DFT results

HSEsol predicts that BiInGa2O6 (P-3m1) has a calculated minimum vertical band gap of 2.980 eV. PBE+D3(BJ) predicts that tantalum diselenide (C2/m) has a mean distance d_avg of the 3 nearest atoms from the Se site of 2.604 Å. GGA-PBE predicts that rutile titanium dioxide (P42/mnm) has a stiffness matrix element C33 of 471.4 GPa, a stiffness matrix element C44 of 114.8 GPa and an isotropic Poisson ratio (VRH) of 0.276. Measurements on it find a C33 of 480 GPa, a C44 of 125 GPa (rutile, single crystal, 293 K) and a Poisson's ratio of 0.281 (rutile, single crystal, 298 K, Hill average from single-crystal constants, Brillouin scattering). PBE+D3(BJ) gives O1 S1 Sr2 (R-3m) a hole effective mass (harmonic mean over directions) of 0.619 m₀. GGA-PBEsol predicts that ordered In0.2Al0.8P (R3m) ([0001] axis strained uniaxially by -0.5%) has a calculated minimum vertical band gap of 1.942 eV. GGA-PBEsol gives Cu2InGaO4 (P-3m1) (+1.2% uniaxial strain along [1-100]) a lowest optical phonon frequency at Γ (imaginary shown as negative) of 41.31 cm^-1. GGA-PBEsol predicts that ordered In0.5Al0.5P0.5Sb0.5 (Pmm2) (at p = 1 GPa) has a density of states within about 0.2 eV of the Fermi energy of 0.364 states/eV per atom and a ⟨v_F⟩ of 9.468 10⁵ m/s. GGA-PBEsol predicts that a 2D form of Re1 S1 Te1 has a mean distance to the closest neighbouring atom of 2.495 Å, an out-of-plane distance between the outermost atoms of 3.547 Å, a cell parameter a of 3.196 Å and a mean distance d_avg of the 6 nearest atoms from the Re site of 2.570 Å. r²SCAN gives CuPt-ordered In0.5Ga0.5As (R3m) (remark: without LO-TO splitting) a top zone-centre optical mode of 248 cm^-1. EAM (force field) gives Al3 Cu1 (R-3m) ((11-20) biaxial strain, ε_∥ = +1.5%, ε_⊥ = 0) an energy relative to the unstrained structure of 5.711 meV per atom and a ⟨σ_∥⟩ (tension positive) of 4.158 GPa. GGA-PBEsol gives K1 Mg1 N2 Y1 (P-4m2) a B_0 of 41 GPa. MACE-MPA-0+D3(BJ) (machine-learned potential) predicts that YIn2GaO6 (R3) has a shear modulus (VRH average) of 60.57 GPa, a Young's modulus (Voigt–Reuss–Hill average) of 160.7 GPa, a stiffness matrix element C11 of 267.2 GPa, a stiffness matrix element C12 of 142.8 GPa, a stiffness matrix element C13 of 97.40 GPa and a stiffness matrix element C33 of 204.4 GPa. GGA-PBEsol predicts that Co1 Cu2 Ni1 (P3m1) (-0.8% (0001) biaxial strain) has an atomic volume of 10.8 Å³ per atom. GGA-PBEsol gives CdSnS2 (P4/mmm) (remark: without LO-TO splitting) a top zone-centre optical mode of 199 cm^-1. GGA-PBE gives Ca2 O1 Te1 (R-3m) a hole effective mass (harmonic mean over directions) of 0.354 m₀. DFT-LDA gives Al3BiAsSb (P3m1) a lowest optical phonon frequency at Γ (imaginary shown as negative) of 39.93 cm^-1. GW (G0W0 from PBE) predicts that In1 N2 Y1 (R-3m) (at p = 1.5 GPa) has a calculated minimum vertical band gap of 2.676 eV. r2SCAN+rVV10 predicts that L12 Fe3Pt (Pm-3m) has a total magnetic moment per atom of 2.34 μB/atom. Experiment gives Fe0.75Pt0.25 (alloy, Fm-3m) a saturation moment per atom of 2.2 μB (magnetization). GGA-PBEsol gives a 2D form of ordered PtS0.5Se1.5 (-2% equibiaxial in-plane strain) an energy relative to the unstrained structure of 9.988 meV per atom and a mean normal membrane stress (tension positive) of -2.078 N/m. PET-OMat-S (machine-learned potential) predicts that Ta2NbGe3 (P-3m1) has a lowest optical phonon frequency at Γ (imaginary shown as negative) of 74.37 cm^-1. MACE-MPA-0 (machine-learned potential) predicts that Eu2AgCuP2 (P-6m2) (remark: without LO-TO splitting) has a top zone-centre optical mode of 300 cm^-1. r²SCAN predicts that In2AlSb3 (C2221) has an atomic volume of 33.2 Å³ per atom. GGA-PBE gives ScPO4 (I-4) (+2.4% biaxial strain in the (001) plane) an energy relative to the unstrained structure of 4.036 meV per atom and a ⟨σ_∥⟩ (tension positive) of 1.265 GPa. MACE-MPA-0 (machine-learned potential) predicts that NaLiMn2S4 (Pm) (-3% biaxial strain in the (001) plane) has an atomic volume of 21.1 Å³ per atom.